Computed values

Crystal; Space group; System; Theory; Remark; Result; measured
InGaN2; Pna21; -; PBEsol; -; average volume per atom 13 A^3/atom; -
rhombohedral Ga2NAs; R3m; -; r2SCAN+D4+SOC; -; density of states within about 0.2 eV of the Fermi energy 0.111 states/eV per atom; -
HfZrSi2O8; I-4m2; +3% biaxial strain in the (001) plane, other dimensions held; LDA; -; "elastic strain energy 27.79 meV/atom; average in-plane stress (tensile positive) 12.80 GPa"; -
orthorhombic Mn3AgZn2; Cmmm; -; PBEsol; -; "density of states within about 0.2 eV of the Fermi energy 0.913 states/eV per atom; spin polarization near E_F -58.14 %; largest local magnetic moment (spin contribution) 3.202 Bohr magnetons"; -
half-Heusler niobium iron antimonide; -; -; PBEsol; -; "a-axis length 5.889 Å; volumetric mass density 8.799 g/cc; avg. NN distance r_NN 2.550 Å"; a = 5.95 Å (half-Heusler)
rhombohedral zinc dichloride; R-3m; -; vdW-DF-C09; -; bulk modulus B 34 GPa; ZnCl2 (distorted CdI2 type): bulk modulus = 45 GPa (high-pressure form)
skutterudite CoAs3; Im-3; +3% shear strain between [001] and [110]; PBE; -; "elastic strain energy 3.772 meV/atom; σ_shear 2.279 GPa"; -
TaWS4; -; freestanding sheet; PBE; -; "avg. NN distance r_NN 2.437 Å; vertical height h between the lowest and highest atoms 3.138 Å; a-axis length 3.272 Å; b-axis length 5.685 Å; average S-site bond length (3 nearest neighbors) 2.450 Å"; -
trigonal WNb3S7Se; P3m1; P = 3 GPa; PBE+D3(BJ); -; average volume per atom 18 A^3/atom; -
trigonal K2AgBr3; P-3m1; constrained to the K2AgCl3 lattice; PBEsol; -; static dielectric constant 6; -
MoAs; I41md; -; LDA; -; heat of formation -0.3 eV atom⁻¹; -
trigonal HfWCN; P3m1; -; PBE; -; average volume per atom 11 A^3/atom; -
tetragonal SnHfO2S; P4/mmm; -; PBEsol; -; calculated band gap 0.6 eV; -
rhombohedral LiPtF6; R-3; +1% uniaxial deformation along [0001]; PBE; doubtful; a-axis length 5.156 Å; unstrained LiPtF6 (R-3): a = 4.975 Å (single crystal, 100 K, single-crystal X-ray diffraction)
CdMnZnS3; Imm2; +1.5% biaxial strain in the (001) plane; PBEsol; -; "largest local magnetic moment (spin contribution) 3.908 Bohr magnetons; elastic strain energy 1.596 meV/atom; average in-plane stress (tensile positive) 0.852 GPa"; -
GeSc2S2Te2; R3m; -; rev-vdW-DF2; -; density of states within about 0.2 eV of the Fermi energy 0.855 states/eV per atom; -
hexagonal ScZn2Te3Cl; P-6m2; -; PBE; doubtful: it includes the strain energy of another functional's geometry; heat of formation -0.6 eV atom⁻¹; -
Pd2HgAg; C2/m; -; PET-OMat-S (machine-learned potential); -; frequency of the lowest Γ-point optical mode (negative values denote imaginary frequencies) 83.50 cm⁻¹; -
rhombohedral ordered In0.2Sc0.8N; R3m; -; LAK; -; directionally averaged hole effective mass (harmonic mean) 0.703 m_e; -
tetragonal anhydrous lithium hydroxide; P4/nmm; -1% biaxial strain parallel to (001); PBE+D3(BJ); -; "a-axis length 3.471 Å; lattice parameter c 4.107 Å; volumetric mass density 1.607 g/cc; avg. NN distance r_NN 1.292 Å; distance from hydrogen to the closest atom in its first coordination shell 0.969 Å; longest H–X distance (X = first-shell neighbor) 0.969 Å"; "unstrained LiOH (P4/nmm): density = 1430 kg/m³, or 1.43 g/cm³; unstrained LiOH (PbO type, P4/nmm): a = 3.56 Å"
orthorhombic BaSnZr2O6; Pmm2; -; r2SCAN; -; longest O–X distance (X = first-shell neighbor) 2.375 Å; -
orthorhombic MgZrTiO5; Amm2; +4.5% shear, axes [100] and [010]; LDA; -; directionally averaged hole effective mass (harmonic mean) 2.981 m_e; -
trigonal BiSb5S6; P3m1; -; PBE+D3(BJ); -; average volume per atom 25 A^3/atom; -
LiCuCl2; R-3m; at 6 GPa; PBE; -; average electron effective mass 0.40 m_e; -
tetragonal Pb2CuWS6; I4/m; -; PBE; doubtful: it includes the strain energy of another functional's geometry; heat of formation -0.2 eV atom⁻¹; -
tetragonal nickel monosilicide; P4/mmm; -; PBEsol; -; "volumetric mass density 6.495 g/cc; avg. NN distance r_NN 2.434 Å; a-axis length 2.827 Å; lattice parameter c 2.776 Å; average Ni-site bond length (7 nearest neighbors) 2.434 Å"; NiSi (B31 (MnP type), Pnma): density = 5.86 g/cm³
hexagonal ordered VS1.5Se0.5; P-6m2; P-6m2 configuration, 20% heteroatomic pairs; r2SCAN; -; net magnetic moment μ 0.3 μB/atom; -
monoclinic Zr6CN5; P2/m; -; r2SCAN; -; calculated band gap 0.0 eV; -
ordered MnPS1.5Te1.5; -; freestanding sheet, under an in-plane biaxial strain of +2%; PBE; -; net magnetic moment μ 0.9 μB/atom; -
TaCu; P4/mmm; -; PBE; -; "elastic constant C33 235.8 GPa; elastic constant C44 100.7 GPa"; -
rhombohedral BiSbSTe2; R3m; -; LDA (VWN); -; average electron effective mass 0.23 m_e; -
trigonal ordered GaTe0.5Se0.25S0.25; P3m1; -1.2% biaxial strain parallel to (0001); GW (G₀W₀@PBE); -; calculated band gap 0.9 eV; -